## alpha-zirconium monosilicide (space group Pnma)
revPBE+D3 results
unit-cell parameter a: 6.887 angstrom
cell length b: 3.737 angstrom
unit-cell parameter c: 5.242 angstrom
observed: a = 6.968, b = 3.778, c = 5.291 Å (diffraction, on the paper's own axes)